Calculated properties

LDA run on BiSSbTe2 (R3m, #160) finished: volume = 29 Å³/atom
rigid-ion Morse (force field) run on clinoenstatite-type magnesium metagermanate finished: volume = 12 Å³/atom; vs measured: volume = 10.88 Å³/atom (293 K, diffraction)
PBE run on N-phase sodium niobium oxide finished: volume = 12 Å³/atom; vs measured: volume = 11.93 Å³/atom (84 K, diffraction)
SevenNet-l3i5 (machine-learned potential) run on CO4Si (P321, #150) finished: volume = 11 Å³/atom
PET-OMat-S (machine-learned potential) run on galena (PbS) (Fm-3m) finished: volume = 27 Å³/atom; vs measured: volume = 25.91 Å³/atom (150 K, diffraction)
PBEsol run on ordered Zr0.5Hf0.5Si (P2_1/m, #11) finished: volume = 17 Å³/atom
PET-OMat-S (machine-learned potential) run on Mn2NiAu (P4/mmm) finished: volume = 14 Å³/atom
MACE-MPA-0 (machine-learned potential) run on C14 HfAl2 (P63/mmc) finished: volume = 17 Å³/atom
GFN1-xTB (tight binding) run on spinel cadmium gallate finished: volume = 12 Å³/atom
PET-OMat-S (machine-learned potential) run on ordered Mg0.4Cd0.2Hg0.4S0.4Te0.6 (Cm, #8) finished: volume = 31 Å³/atom
r²SCAN run on orthorhombic magnesium silicon nitride finished: volume = 11 Å³/atom
PBEsol run on ordered Hf0.5Ti0.5O2 (I4_1md, #109) finished: volume = 11 Å³/atom